Computed values

When NiIn<sub>2</sub> (space group Fm-3m) ((001) biaxial strain, ε = +2%) is calculated with GGA-PBEsol, the lowest ω<sub>opt</sub>(Γ) (< 0 if imaginary) is 127.3 cm^-1.

When Pb<sub>3</sub>SiO<sub>8</sub> (space group Immm) is calculated with GGA-PBEsol, the mean atomic volume is 12.5 Å³/atom.

When Ti<sub>4</sub>IrRh (space group P4/mmm) is calculated with r²SCAN, the phonon-limited basal-plane resistivity at room temperature is 8.739 μΩ cm, the c-axis ρ<sub>e</sub>-ph at room temperature is 17.65 μΩ cm, the electron-phonon coupling parameter is 0.152 and the electron mean free path at room temperature is 15.90 nm.

When MoPd<sub>4</sub> (space group R-3m) ((0001) biaxial strain, ε = -0.75%) is calculated with GGA-PBEsol (remark: without LO-TO splitting), the highest-frequency Γ mode without LO–TO splitting is 246 cm^-1.

When LiRu<sub>2</sub>B<sub>2</sub> (space group P4/mbm) is calculated with MACE-MPA-0 (machine-learned potential), the elastic stiffness c44 is 150.3 GPa, the VRH Poisson's ratio is 0.277, the polycrystalline longitudinal elastic wave velocity v<sub>l</sub> is 7.769 km s⁻¹, the polycrystalline transverse sound velocity is 4.317 km s⁻¹ and the θ<sub>D</sub> from the mean sound velocity is 677.9 K.

When BeZn<sub>3</sub>S<sub>4</sub> (space group Amm2) is calculated with GGA-PBEsol, the bulk modulus B is 82 GPa.

We ran HSE on Ba<sub>2</sub>TlTaO<sub>6</sub> (space group Fm-3m) ([001] axis strained uniaxially by +1.6%) and found that its lowest ω<sub>opt</sub>(Γ) (< 0 if imaginary) is -97.26 cm^-1.

When HfZrTiTe<sub>6</sub> (space group P3m1) is calculated with LDA, the electronic density of states near the Fermi level (within about 0.2 eV) is 0.417 states/eV per atom.

When NaLaLiInCl<sub>6</sub> (space group R3) is calculated with r²SCAN, the direction-averaged optical dielectric constant is 3.069, the long-wavelength refractive index n<sub>∞</sub> averaged over polarisation directions is 1.752 and the n<sub>e</sub> − n<sub>o</sub> is -0.046.

We ran MACE-MPA-0 (machine-learned potential) on ZrS (space group Cmcm) and found that its mean atomic volume is 17.7 Å³/atom. As measured, ZrS (P4/nmm) has a volume of 19.88 Å³/atom (diffraction).

We ran HSE on ordered PtS<sub>1.75</sub>Te<sub>0.25</sub> (space group R3m) and found that its mean atomic volume is 21.7 Å³/atom.

We ran vdW-DF3-opt2 on SrAu2Te2 (space group I4/mmm) and found that its E<sub>form</sub> is -0.52 eV atom⁻¹.

When Cd<sub>5</sub>ZnSSe<sub>5</sub> (space group R3) is calculated with PET-MAD-S 1.6 (machine-learned potential), the lowest ω<sub>opt</sub>(Γ) (< 0 if imaginary) is 36.88 cm^-1.

When ordered Ta<sub>0.5</sub>Nb<sub>0.5</sub>Al<sub>3</sub> (space group P4/mmm) (cell parameters taken from TaNbW<sub>6</sub>) is calculated with r²SCAN, the mean nearest-neighbour distance is 2.764 Å and the average Al-site bond length (8 nearest neighbors) is 2.767 Å.

When SiBr<sub>4</sub> (space group I-42m) (under an applied pressure of 4 GPa) is calculated with vdW-DF2, the lowest ω<sub>opt</sub>(Γ) (< 0 if imaginary) is 71.90 cm^-1.

We ran PET-OMat-S (machine-learned potential) on CaNiMnGe2 (space group I-4m2) (remark: without LO-TO splitting) and found that its highest-frequency Γ mode without LO–TO splitting is 268 cm^-1.

We ran GGA-PBEsol on MoSi2-type TaNi<sub>2</sub> and found that its mean atomic volume is 12.8 Å³/atom. Measurements on it find a volume of 13.11 Å³/atom (diffraction).

When MgLu3Y2 (space group P4/mmm) (on the lattice of MgLa3Y2) is calculated with SevenNet-l3i5 (machine-learned potential), the lowest ω<sub>opt</sub>(Γ) (< 0 if imaginary) is 29.45 cm^-1.

When Cs<sub>2</sub>CrF<sub>5</sub> (space group P4/mmm) is calculated with HISS, the mean atomic volume is 21.8 Å³/atom.

When BaCaBO<sub>3</sub>F (space group P-6) is calculated with r2SCAN+D3(BJ)-ATM (remark: without LO-TO splitting), the highest-frequency Γ mode without LO–TO splitting is 1262 cm^-1.

We ran SevenNet-0 (machine-learned potential) on Nb2C (space group P-3m1) (+2.4% biaxial strain in the (10-10) plane, other dimensions held) and found that its lowest ω<sub>opt</sub>(Γ) (< 0 if imaginary) is 163.4 cm^-1.

We ran GGA-PBEsol on MnPb2 (space group I4/mcm) (remark: not the ground state) and found that its elastic stiffness c13 is 29.16 GPa, its elastic stiffness c33 is 86.56 GPa, its elastic stiffness c44 is 22.90 GPa, its highest Γ-point phonon frequency of the simulation cell is 164.2 cm^-1, its maximum local spin moment is 3.310 μB and its VRH Poisson's ratio is 0.256.

When Mg2Zn2S3Se (space group P3m1) (+2% uniaxial strain along [11-20]) is calculated with GGA-PBEsol (remark: without LO-TO splitting), the highest-frequency Γ mode without LO–TO splitting is 378 cm^-1.

We ran r²SCAN on Ce<sub>6</sub>IrO<sub>12</sub> (space group R-3) and found that its mean atomic volume is 14.7 Å³/atom.